1. AlSr2SbO5 in No. 14: r2SCAN volume 15.9 Å³/atom
2. ZnVC in No. 1: r2SCAN volume 11.9 Å³/atom
3. BaMg2 in P6/mmm: the learned potential PET-MAD, at its own relaxed structure and not DFT's volume in a learned potential, at its own relaxed structure 36.57 Å³ per atom, formation energy in a learned potential, at its own relaxed structures -0.015 eV per atom, energy above rivals in a learned potential, at its own relaxed structures 117 meV per atom; vs measured: BaMg2 (P63/mmc): volume = 34.16 Å³/atom (diffraction); BaMg2 (β): formation enthalpy = -6.3 kJ/mol, or -0.0218 eV/atom
4. V3ScMg2N6 in No. 12: r2SCAN volume 9.4 Å³/atom
5. PdHfGe in No. 189: r2SCAN formation energy -0.82 eV/atom
6. Mn2ZnNa8O3F8 in No. 156: r2SCAN+U gain of a spin spiral over the lowest collinear order 12.0 meV per magnetic atom, twist of the spin spiral 738 ° per nm, period of the spin spiral 5 Å, angle from collinear of the spiral's nearest spins that turn 60 °
7. TiNi2BiO6 in No. 159: r2SCAN+U+rVV10 formation energy -1.82 eV/atom
8. Zn6MoNb2 in No. 194: r2SCAN formation energy -0.19 eV/atom
9. Cu2GeSiO6 in Pmmn: r2SCAN+U calculated least direct gap 2.89 eV
10. NiTe2(110) surface in No. 227, nonmagnetic calculation: r2SCAN+rVV10 work function 4.70 eV; vs measured: NiTe2 (P-3m1): work function = 4.5 eV (single crystal, (0001) face, 300 K, low-energy cutoff in two-photon photoemission)
11. Fe4Ga2O9 in C2/m: r2SCAN net magnetic moment 0.00 μB/atom
12. PbTl5Si3 in No. 64: r2SCAN volume 27.0 Å³/atom
13. Hf6WSb2 in P-62m, (10-10) surface: r2SCAN surface energy 1.40 J/m2
14. Ni2MoSi2 in No. 72: r2SCAN density 7.32 g/cm³, energy above competing phases 130 meV/atom, cohesive energy 5.24 eV/atom, states at Fermi level 0.38 per eV per atom
15. Ag2ZnRuO4 in C2/m: r2SCAN (remark: the magnetic order is undecided) net magnetic moment 0.00 μB/atom
16. Mn3YB2(21-31) surface in No. 191: r2SCAN surface energy 2.13 J/m2
17. ZrGa2NiN4 in No. 156: r2SCAN formation energy -0.77 eV/atom
18. CdTiRbAs2 in No. 57: r2SCAN density 5.30 g/cm³, energy above competing phases 210 meV/atom, cohesive energy 2.99 eV/atom, states at Fermi level 0.17 per eV per atom
19. Fe4GeSi4 in No. 99, double counting: fixed, bands: r2scan, kelvin: 600: r2SCAN+DMFT at 600 K with a fixed double counting magnetic ions' share of the states at the poorer edge of the gap by DMFT, taken as 0 if there is no gap or a wide band sets it 0.00 %
20. SnHfCo2O6 in No. 14: r2SCAN+U+rVV10 density 7.70 g/cm³, energy above competing phases 102 meV/atom
21. Ni5Hf2N in No. 63: r2SCAN formation energy -0.45 eV/atom
22. Sn7GeO16 in No. 71: r2SCAN bulk modulus 210 GPa
23. TiAl2InO6 in No. 148: r2SCAN+U energy above competing phases 50 meV/atom
24. MnCaTe2 in No. 129: r2SCAN density 4.54 g/cm³, cohesive energy 3.66 eV/atom